DFT results

Compound; Symmetry; Case; Theory; Remark; Result; measured
monoclinic MgCd₂SeTe₂; Cm, monoclinic; +1.5% uniaxial strain along [010]; DFT (PBE); -; "strain-induced change in total energy 0.983 meV per atom; uniaxial normal stress (compression negative) 0.576 GPa"; -
orthorhombic V₂NbMoO₈; Cmmm, orthorhombic; -1% biaxial strain in the (100) plane; PET-OMat-S (machine-learned potential); doubtful: it relaxed to a cell whose proportions differ from the given one's by over 8%; "strain-induced change in total energy 0.776 meV per atom; average in-plane stress (σxx + σyy)/2 (tensile > 0) -2.297 GPa"; -
AsIn3O6; R3; -; DFT (PBEsol); -; hole effective mass (harmonic mean over directions) 2.468 m_0; -
tetragonal Sc₂O₂Se; I4̄m2, tetragonal; -; SevenNet-0 (machine-learned potential); -; lowest q = 0 optical phonon frequency ν_opt (minus sign if imaginary) 66.88 cm-1; -
hexagonal MnSb; -; on the lattice of MnBi; DFT (PBE); -; calculated band-gap energy 0.00 eV; -
trigonal VMoSe₃S; P3m1, trigonal; at 3 GPa; PBE+D3(BJ); -; atomic volume 17.9 Å^3/atom; -
monoclinic SrCuOS; Pm, monoclinic; -2% uniaxial strain along [100]; DFT (LDA); -; "distance from S to its farthest first-shell neighbor 2.571 Å; mean transverse strain ε_trans 0.785 %"; -
monoclinic BiSb₃Te₆; Pm, monoclinic; -; PBE+D3(BJ); -; "unit-cell parameter a 7.453 Å; length of lattice vector b 4.301 Å; cell parameter along the c axis 10.28 Å; mass density 6.961 g/cc; average distance from each atom to its closest neighbor 3.032 Å"; -
Zn2GeO4; I-42d; -; rigid-ion Morse (force field); -; atomic volume 12.0 Å^3/atom; Zn2GeO4 (R-3): volume = 13.41 Å³/atom (diffraction)
B2 KBr; -; -; DFT (PBEsol); without LO-TO splitting; highest-frequency Γ mode without LO–TO splitting 90 cm-1; KBr (Fm-3m): highest zone-centre phonon = 115 cm⁻¹ (film, far-infrared transmission)
Cu2SeSO8; Amm2; -3% biaxial strain in the (001) plane, other dimensions held; PET-OMat-S+D3(BJ) (machine-learned potential); -; "strain-induced change in total energy 11.93 meV per atom; average in-plane stress (σxx + σyy)/2 (tensile > 0) -6.086 GPa"; -
trigonal TaNbN₂; P321, trigonal; -1.5% uniaxial strain along [1-100]; SevenNet-l3i5 (machine-learned potential); -; "strain-induced change in total energy 2.004 meV per atom; uniaxial normal stress (compression negative) -3.664 GPa"; -
InGaZnO4; R3m; -1.5% uniaxial strain along [11-20]; DFT (PBEsol); -; "strain-induced change in total energy 1.357 meV per atom; uniaxial normal stress (compression negative) -2.423 GPa"; -
K2CoP2; Cmcm; -; DFT (PBE); -; largest atomic spin magnetic moment 0.820 Bohr magnetons; -
Al8P3As5; Pm; -; PET-OMat-S (machine-learned potential); -; Debye temperature (elastic) 426.9 K; -
hexagonal NaBiS₂; P6̄m2, hexagonal; on the lattice of InBiS2; DFT (PBEsol); -; "average distance from each atom to its closest neighbor 2.686 Å; mean distance between the sodium site and the 2 closest atoms 2.643 Å"; -
trigonal In₂AlAs₂Sb; P3m1, trigonal; -; DFT (PBEsol); -; atomic volume 28.4 Å^3/atom; -
tetragonal Hf₂N; P4₂/mnm, tetragonal; +2% biaxial strain in the (001) plane, other dimensions held; DFT (PBEsol); -; "electronic DOS in a window of about ±0.2 eV centered on the Fermi energy 0.422 states/eV per atom; strain-induced change in total energy 17.67 meV per atom; average in-plane stress (σxx + σyy)/2 (tensile > 0) 9.033 GPa"; -
W₂MoS₆; -; atomically thin sheet, +4.8% uniaxial strain along a shortest lattice vector, other dimensions held; DFT (PBEsol); -; "hole effective mass (harmonic mean over directions) 1.945 m_0; strain-induced change in total energy 26.45 meV per atom; uniaxial stress (tension positive) 5.967 N/m"; -
orthorhombic LaAlO₃; Imma, orthorhombic; -3% biaxial strain in the (001) plane; DFT (LDA); -; calculated direct band gap 3.331 eV; unstrained LaAlO3 (perovskite, R-3c): band gap = 5.6 eV
Ta2Ga3; P4/m; -; PET-OMat-S (machine-learned potential); -; bulk modulus 136 GPa; -
rhombohedral KCu₃O₂; R3̄m, rhombohedral; -; DFT (PBE); -; atomic volume 17.5 Å^3/atom; -
zinc-blende AlN; -; +0.75% biaxial strain in the (111) plane; DFT (PBEsol); -; "unit-cell parameter a 4.395 Å; mass density 3.206 g/cc; average distance from each atom to its closest neighbor 1.898 Å; shortest center-to-vertex distance in the N coordination polyhedron 1.898 Å; distance from N to its farthest first-shell neighbor 1.905 Å; εzz (z normal to the (111) plane) -0.274 %"; "unstrained AlN (cph, P63mc): density = 3.27 g/cm³ (from lattice parameter); unstrained AlN (zincblende, F-43m): a = 4.38 Å (metastable polytype)"
trigonal KAuSeO₆; P312, trigonal; at 12 GPa; DFT (PBE); -; "unit-cell parameter a 5.021 Å; cell parameter along the c axis 5.316 Å; mass density 5.881 g/cc; average distance from each atom to its closest neighbor 1.905 Å; shortest center-to-vertex distance in the Au coordination polyhedron 1.998 Å; distance from Au to its farthest first-shell neighbor 1.998 Å"; -
ramsdellite MnO₂; Pnma, orthorhombic; -; DFT (LDA); -; net magnetic moment μ 0.00 μB per atom; -
monoclinic In₂Ga₃AlP₆; Cm, monoclinic; -3% uniaxial strain along [010]; SCAN; -; calculated band-gap energy 1.47 eV; -
GeSiN2O; Cm; -1% biaxial strain in the (001) plane; DFT (LDA); -; electron effective mass m* 0.46 m_0; -
Ga3AlAs4; P3m1; -0.75% uniaxial strain along [0001]; DFT (PBEsol); -; "strain-induced change in total energy 0.572 meV per atom; uniaxial normal stress (compression negative) -1.051 GPa"; -
LaRu3As2; P6/mmm; +1.6% biaxial strain in the (0001) plane; DFT (PBEsol); -; εzz (z normal to the (0001) plane) -1.366 %; -
monoclinic LiCrO₂; C2/m, monoclinic; -; DFT (PBEsol); -; mean distance between the lithium site and the 2 closest atoms 2.056 Å; -
rhombohedral InBi₃Te₃; R3m, rhombohedral; +3% biaxial strain in the (0001) plane; GFN1-xTB (tight binding); -; "strain-induced change in total energy 7.229 meV per atom; average in-plane stress (σxx + σyy)/2 (tensile > 0) 1.403 GPa"; -
trigonal GaAlP₂; P3m1, trigonal; +1.2% biaxial strain in the (11-20) plane; GFN1-xTB (tight binding); -; atomic volume 22.3 Å^3/atom; -